Simulation summary

monoclinic ZnCdMg2Se4 (space group No. 6), uniaxial strain ∥ [100]: +1% by PBE0@PBE -> calculated E_g^dir 3.073 eV
orthorhombic MoNbB4 (space group No. 47) by PBEsol -> cell volume per atom 8.8 Å³ per atom
tetragonal NiPt2IrGe2 (space group No. 115) by SevenNet-l3i5 (machine-learned potential) -> lowest ω_opt(Γ) (< 0 if imaginary) 33.58 1/cm
cubic Li2Mg (space group No. 227), (001)-plane biaxial strain: +1% by r2SCAN -> average DOS within approximately ±0.2 eV of the Fermi level 0.476 states/eV per atom, strain energy 0.505 meV per atom, mean in-plane stress (negative in compression) 0.402 GPa
rhombohedral MnLaO3 (space group No. 167), without spin polarization by HSE06 -> calculated energy band gap 0.52 eV; vs expt.: MnLaO3 (Pnma): optical gap = 1.1 eV (at an unstated temperature, by optical measurements)
SnHfSSe3, ultrathin sheet by LDA -> calculated energy band gap 0.00 eV
monoclinic Ge3SiO8 (space group No. 5), (010)-plane biaxial strain: -0.8% by PBE (remark: without LO-TO splitting) -> highest optical phonon frequency at Γ 1026 1/cm
high quartz (SiO2), under 2.5 GPa by TPSS (remark: doubtful) -> directionally averaged hole effective mass (harmonic mean) 2.646 mₑ
trigonal AlGaN2 (space group No. 156), P3m1 ordering, 17% unlike pairs by BLYP (remark: doubtful: it includes the strain energy of another functional's geometry) -> energy relative to the P3m1 ordering with 33% unlike pairs 0.379 meV per atom
orthorhombic Zn3MgO4 (space group No. 38) by r2SCAN -> directionally averaged hole effective mass (harmonic mean) 0.721 mₑ
orthorhombic Ti2HfSiO8 (space group No. 47) by SevenNet-l3i5 (machine-learned potential) -> Voigt–Reuss–Hill shear modulus 101.5 GPa, VRH-averaged elastic modulus E 265.0 GPa, ν (Hill average) 0.306, longitudinal sound speed in the polycrystalline material 8.064 km/s, speed of sound (shear waves, polycrystal) 4.265 km/s, elastic Debye temperature θ_D 644.6 K
YGa2AlN4 (space group P-42m) by WC -> enthalpy of formation -0.86 eV/atom
trigonal YScO3 (space group No. 156) by HSE06 -> calculated E_g^dir 5.592 eV
Ge3STe2 (space group P-3m1) by PBE -> cell volume per atom 24.6 Å³ per atom
trigonal In3P2As (space group No. 156) by LDA -> enthalpy of formation -0.21 eV/atom
cubic TiMgO3 (space group No. 221) by WC -> electron band mass 0.32 mₑ
ZnGeO3 ilmenite, uniaxial strain ∥ [1-100]: -1% by PET-OMat-S (machine-learned potential) -> cell volume per atom 10.3 Å³ per atom
trigonal Ge7C (space group No. 156) by SCAN (remark: doubtful: it includes the strain energy of another functional's geometry) -> enthalpy of formation 0.36 eV/atom
MgLaLuO4 (space group I4mm) by MS2 -> calculated energy band gap 3.13 eV
monoclinic Mo3Ta2HfC6 (space group No. 6), shear strain of +1.8% between the [001] and [010] directions by PBEsol -> average nearest-neighbor distance 2.158 angstrom, shortest Ta–neighbor distance in the first coordination shell 2.161 angstrom, distance from tantalum to the furthest atom in its first coordination sphere 2.240 angstrom
HfTi3O8 (space group C2/m), +2% biaxial strain in the (100) plane, other dimensions held by PBEsol -> average nearest-neighbor distance 1.984 angstrom, shortest Ti–neighbor distance in the first coordination shell 1.962 angstrom, distance from titanium to the furthest atom in its first coordination sphere 2.044 angstrom
Lu2GaAlO6 (space group Cm) by r2SCAN -> ρ_calc 7.673 g/cm3, average nearest-neighbor distance 1.927 angstrom, unit-cell edge length a 12.17 angstrom, b 3.237 angstrom, c lattice constant 5.974 angstrom, β (conventional cell) 93.53 °
tetragonal Sr2SbNbO6 (space group No. 87) by PBEsol -> ρ_calc 5.720 g/cm3, average nearest-neighbor distance 2.129 angstrom, unit-cell edge length a 5.781 angstrom, c lattice constant 8.440 angstrom, mean distance d_avg of the 6 nearest atoms from the Sb site 2.250 angstrom
tetragonal Sn2MnMgBa (space group No. 129) by PBE -> largest local spin magnetic moment μ_spin 3.770 Bohr magnetons